Calculated properties

| compound | space group | case | theory | result | lab value |
|---|---|---|---|---|---|
| CaIr2In7 | I4/mmm | (100) surface, 4.6 Å film | r2SCAN | WF 3.83 eV | - |
| Pt4Ti3PdSi2Ge2 | I4mm, no. 107 | - | PET-OMat-S (machine-learned potential) | highest Γ-point phonon frequency of the simulation cell 400.0 cm⁻¹; ΔH_mix relative to Pt2Pd2SiGe (P4mm) and Pt2Ti2SiGe (P4mm) 28.74 meV/atom | - |
| Ta5Mo4Ni(110) slab | P4/mmm, no. 123 | 6.8 Å film | HSE06 | density of states within about 0.2 eV of the Fermi energy 0.688 states/eV per atom | - |
| Pb2STe(11-20) slab | R3m, no. 160 | 8.5 Å film | HSE06 | average distance from each atom to its closest neighbor 2.809 angstrom; extent of the slab's atomic coordinates along the surface normal 6.834 angstrom; shortest interatomic distance 2.622 angstrom | - |
| Co2PdNi | I-4m2, no. 119 | - | PBEsol | net magnetization 1.13 μB per atom | - |
| Ba2OHI | C2/m | - | HSE06 | atomic volume 28.9 A^3/atom | - |
| YAgSSe | P2_1, no. 4 | P substitutional on Se, 1 in 8 | r2SCAN | substitution energy E_sub 2.27 eV | - |
| Lu5Ir2 | C2/c, no. 15 | - | r2SCAN | atomic volume 24.1 A^3/atom | volume = 23.72 Å³/atom (diffraction) |